According to HSE06, a Vac_Rb× center in EuRbO₂ (R3̄m) (28-atom simulation cell, with respect to the elemental phases) (remark: doubtful: it includes the strain energy of another functional's geometry) has a formation energy of 3.13 eV. According to PBEsol, a Vac_Hf× center in Ta₅HfC₆ (P3̄m1) (48-atom simulation cell, with respect to the elemental phases) has a formation energy of 6.40 eV. According to DD-RSH-CAM, InLiSi₂O₆ pyroxene has a calculated largest spacing between adjacent energy levels near the Fermi level of 7.755 eV and a calculated HOMO-LUMO energy gap ΔEHL of 7.755 eV. At the r²SCAN level, Au₃Cu₄CoRu (Imm2) shows a net spin moment of 0.44 Bohr magnetons per atom. At the r²SCAN level, the (101̄0) ZnRh₄Hf₂Sc surface (R3̄m) (5.2 Å thick) shows an average nearest-neighbour interatomic distance of 2.566 Å, a film thickness t from the outermost nuclear positions of 3.898 Å and a minimum nearest-neighbour distance of 2.469 Å. At the HSE06 level, Hf5ZrP2As2 (Amm2) shows a calculated bandgap energy of 0.00 eV. At the HSE06+D3(BJ) level, an isolated sheet of Mo₂TiS₆ (Cm) (2-layer) (remark: doubtful) shows an ionization energy of 6.45 eV. At the HISS level, Sc₂Se₂Te (Immm) shows a G_Hill of 31.16 GPa, an E_VRH of 77.12 GPa, a Poisson's ratio νH in the Hill approximation of 0.237, an isotropic aggregate VP of 4.427 km/s, a S-wave velocity of the polycrystalline material of 2.598 km/s and a Debye temperature from elastic wave velocities of 285.8 K. At the r²SCAN level, a Hf_Sc center in Co₃ScB₂ (P6/mmm) (1-in-6 replacement) shows a substitution energy E_sub of -0.30 eV. According to r2SCAN+D3(BJ)-ATM, NbGaO₄ (P2/c) has a CBM effective mass of 1.08 m_e. At the PBEsol level, a P_C center (site 1 of 2) in Ti₄C₃Sb (P6₃/mmc) (doped with 5.56% phosphorus) shows a density of states within about 0.4 eV of the Fermi energy of 0.431 states/eV per atom. According to LDA, CaMn2Bi2 (P-3m1) has a maximum local spin moment of 4.487 μ_B. As measured, it has an ordered moment of 3.85 μB (trigonal CaAl2Si2-type, for Mn, neutron diffraction). At the r²SCAN level, the (112̄0) NaHS surface (R3m) (19.9 Å thick) shows an E_vac − E_CBM of 1.80 eV. According to BEEF-vdW, the (100) Pb₂SrCs₂Se₄ surface (C2/m) (8.3 Å thick) has an ionization energy of 4.58 eV. According to SG4, the (110) Zn₅Cu₄Ag surface (P4/mmm) (8.1 Å thick) (remark: doubtful: it includes the strain energy of another functional's geometry) has a surface energy γ of 1.41 J m-2. According to PET-OMAD-S (machine-learned potential), the (112̄0) VScB₄ surface (P6/mmm) (9.1 Å thick) has a surface energy γ of 3.27 J m-2. According to MACE-MPA-0 (machine-learned potential), a Vac_Ir× center (next to 10 Ir and 2 Mo) in Ir₇Mo (Fm3̄m) (32-atom supercell, Ir-rich conditions) has a formation energy of 2.34 eV. According to PBEsol, Zn₂Si₂As₃P (C2) has a V/N of 20.7 Å3/atom. At the HSE06 level, GaTi₄Ge₇ (C2) shows a density of states within about 0.4 eV of the Fermi energy of 0.212 states/eV per atom. According to r2SCAN+rVV10, Ni₂TaTe₂ (Pnma) has a heat of formation of -0.39 eV/atom. At the r2SCAN+rVV10 level, MoSnSe₃Te (Pm) shows a heat of formation of -0.23 eV/atom. According to OFR2, the (110) Au₂Pd₈Te surface (C2/m) (7.8 Å thick) has a workfunction of 4.80 eV. At the HISS level, the (001) Sc₅CN₄ surface (I4/m) (9.0 Å thick) (remark: doubtful: it includes the strain energy of another functional's geometry) shows a surface energy γ of 1.47 J m-2. According to r2SCAN+SOC, a Hf_Nb center (site 2 of 2) in Mo₂Nb₂Ta₃P₇ (P3m1) (1-in-6 replacement) (remark: doubtful: it includes the strain energy of another functional's geometry) has a substitution energy E_sub of -0.21 eV. At the MS-B86bl level, the (101̄0) Sn₂AgPd₂ surface (P3̄m1) (3.9 Å thick) shows a workfunction of 4.32 eV. At the TM level, the (100) InIr₂U₂ surface (P4/mbm) (3.8 Å thick) shows a workfunction of 3.24 eV. According to LDA, AgCuAu2Sn2 (Immm) has a density of states within about 0.2 eV of the Fermi energy of 0.339 states/eV per atom. According to r2SCAN+D4+SOC, HgNa₂K₂As₂ (R3̄m) has a heat of formation of -0.51 eV/atom. At the SCAN level, the (100) CaO₂ surface (Pna2₁) (14.0 Å thick) shows an E_vac − E_CBM of 1.25 eV. At the SOGGA level, Sb substituting for Ge (site 2 of 3) in SnGe3Si10 (R3m) (1 in 9) (remark: doubtful: it includes the strain energy of another functional's geometry) shows a substitution energy E_sub of 1.03 eV. At the HSE06 level, the (001) surface of Hf2NiC (Cmcm) (10.1 Å film) shows a density of states within about 0.2 eV of the Fermi energy of 0.299 states/eV per atom. According to vdW-DF-cx, the (001) RbSbS₂ surface (P1̄) (11.5 Å thick) has a calculated lowest direct bandgap of 1.846 eV.